Within r2SCAN+rVV10, orthorhombic BaRuO$_2$N in Cmcm, No. 63 is found to have a volume per atom of 14 Å³/atom.
Within r2SCANh, cubic Ba$_2$BeH$_6$ in Fm-3m, No. 225 is found to have a volume per atom of 13 Å³/atom.
cubic Zn$_2$C in Fm-3m, No. 225 was studied in r²SCAN, where its volume per atom equals 11 Å³/atom.
Within HSE06, double perovskite Sr$_2$VMoO$_6$ is found to have a volume per atom of 12 Å³/atom.
Within r2SCAN+U, orthorhombic KAgCrO$_4$ in Imma, No. 74 is found to have a volume per atom of 16 Å³/atom.
Within r2SCAN+U+rVV10, monoclinic Co$_2$(TeO$_3$)Cl$_2$ in P2$_1$/m, No. 11 is found to have a volume per atom of 16 Å³/atom.
Within r²SCAN, Tl2Cd2Te3 in P-4m2 is found to have a volume per atom of 35 Å³/atom.
Within r²SCAN, tetragonal CsLiCo$_4$As$_4$ in P4/mmm, No. 123 is found to have a volume per atom of 18 Å³/atom.
tetragonal LaCrSb$_2$ in P4/nmm, No. 129 was studied in GGA-PBE, where its volume per atom equals 26 Å³/atom.
monoclinic Ca$_2$MnTaO$_6$ in P2$_1$/m, No. 11 was studied in r²SCAN, where its volume per atom equals 12 Å³/atom.
Within GGA-PBE, monoclinic Eu$_2$O(OH)Cl in C2/m, No. 12 is found to have a volume per atom of 18 Å³/atom.
Within r2SCAN+rVV10, cubic K$_3$VS$_4$ in I-43m, No. 217 is found to have a volume per atom of 27 Å³/atom. Measurements on K3VS4 (Pnma) find a volume of 27.56 Å³/atom (diffraction).
LuOBr in R-3m was studied in r2SCAN+rVV10, where its volume per atom equals 20 Å³/atom. When LuOBr (P4/nmm) is measured, the volume is 19.73 Å³/atom (293 K, diffraction).
monoclinic Na$_2$UTcO$_6$ in P2$_1$/c, No. 14 was studied in r²SCAN, where its volume per atom equals 12 Å³/atom.
Tl2HgSnTe4 (thallium mercury tin telluride) in I-42m, #121 was studied in HSEsol, where its volume per atom equals 32 Å³/atom. When it is measured, the volume is 31.54 Å³/atom (175 K, diffraction).
Within r²SCAN, GdZrReB6 in Pmma is found to have a volume per atom of 10 Å³/atom.
Within r²SCAN, orthorhombic Li$_2$PbO$_2$ in Imm2, No. 44 is found to have a volume per atom of 12 Å³/atom.
2H-WS2 in P63/mmc was studied in r2SCAN+rVV10, where its volume per atom equals 18 Å³/atom. Measurements on WS2 (P63/mmc) find a volume of 17.68 Å³/atom (diffraction).
Within r²SCAN, RbSrCl3 in Pnma is found to have a volume per atom of 34 Å³/atom.
RbAuSe in Cmcm was studied in r²SCAN, where its volume per atom equals 33 Å³/atom. In experiments on RbAuSe (Cmcm), the volume is 31.76 Å³/atom (diffraction).
orthorhombic KNaNi$_2$O$_4$ in Pmm2, No. 25 was studied in r2SCAN+U, where its volume per atom equals 13 Å³/atom.
Within r²SCAN, orthorhombic CoSnSb in Pmn2$_1$, No. 31 is found to have a volume per atom of 20 Å³/atom.
Within r2SCAN0, rhombohedral CsKCa$_2$F$_6$ in R32, No. 155 is found to have a volume per atom of 18 Å³/atom.
Within r²SCAN, tetragonal Li$_2$BeTiO$_4$ in I-4, No. 82 is found to have a volume per atom of 10 Å³/atom.